First-principles data

* BiCdMgLi2Sb [Pmm2]: r²SCAN+D3(BJ) atomic volume 24.9 Å^3/atom
* ordered In0.25Al0.75Sb [I-42m]: mBEEF atomic volume 30.6 Å^3/atom
* Cu3Ag2Pt [P2/m]: r2SCAN atomic volume 14.0 Å^3/atom
* TaHfMoRh [P4mm]: HSEsol atomic volume 16.5 Å^3/atom
* Ti3InO [Cmmm]: r2SCAN atomic volume 15.2 Å^3/atom
* GaNiTa [F-43m], biaxially strained by +2% in the (001) plane: PBEsol atomic volume 15.6 Å^3/atom
* Po3TeSe8 [C2]: r²SCAN+D3(BJ) atomic volume 29.2 Å^3/atom
* Al2Pt2LaSc [P-3m1], under 12 GPa: rev-vdW-DF2 atomic volume 18.3 Å^3/atom
* Al2B3N5 [I-4m2], under 2.5 GPa: HSE06 atomic volume 7.4 Å^3/atom
* NiCoLaP2 [I-4m2]: HSE06 atomic volume 16.0 Å^3/atom
* 2H-gallium arsenide: PBEsol atomic volume 22.7 Å^3/atom; vs experiment: GaAs (F-43m): volume = 22.59 Å³/atom (diffraction)
* AgNi4 [R-3m]: r2SCAN atomic volume 12.0 Å^3/atom
* Ga2Al2N3As [Cm]: PBEsol atomic volume 13.3 Å^3/atom
* Pb2ZnI6 [C2/m]: r²SCAN+rVV10 atomic volume 39.6 Å^3/atom
* zinc-blende Si0.5Ge0.5, biaxially strained by +2% in the (110) plane: PBEsol atomic volume 21.9 Å^3/atom
* Zn2Ru3Si [Cmmm]: SevenNet-l3i5 (machine-learned potential) atomic volume 13.7 Å^3/atom
* Sn3Pb3Se2Te4 [C2/m], biaxially strained by +3% in the (010) plane: SevenNet-0 (machine-learned potential) atomic volume 33.5 Å^3/atom
* α-vanadium pentoxide [Pmmn], biaxially strained by -0.5% in the (001) plane: MACE-MPA-0 (machine-learned potential) atomic volume 14.3 Å^3/atom; vs experiment: unstrained V2O5 (Pmmn): volume = 12.65 Å³/atom (diffraction)
* Ru3V2 [I4/mmm]: LDA atomic volume 13.2 Å^3/atom
* Mo2PtWS8 [P-6m2]: r²SCAN+D3(BJ)-ATM atomic volume 18.5 Å^3/atom
* gallium monoxide [Imm2], +1% [010] uniaxial strain: GFN1-xTB (tight binding) atomic volume 16.7 Å^3/atom
* Sn2Hf [I4/mcm]: r2SCAN atomic volume 25.9 Å^3/atom
* CdInGaSe2Te2 [C2]: MACE-MPA-0 (machine-learned potential) atomic volume 32.5 Å^3/atom
* InZnSr4 [P4/mmm]: r2SCAN atomic volume 39.1 Å^3/atom
* PdCu2 [I4/mmm]: LDA atomic volume 12.0 Å^3/atom
* ordered MgMo0.5W0.5Se4 [C2]: vdW-DF-cx atomic volume 24.9 Å^3/atom
* RuTa5 [Cmmm]: SG4 atomic volume 16.9 Å^3/atom
* NiTaSi [F-43m], biaxially strained by -2% in the (001) plane: MACE-MPA-0 (machine-learned potential) atomic volume 14.7 Å^3/atom
* InCrHf2 [P4/mmm], +0.8% [100] uniaxial strain: HSE06 atomic volume 19.2 Å^3/atom
* AuLaGe2 [R-3m]: PBEsol atomic volume 21.3 Å^3/atom
* CaLaIrZn [Amm2]: BLYP atomic volume 25.6 Å^3/atom
* InAu4Sr [F-43m]: PBEsol atomic volume 20.7 Å^3/atom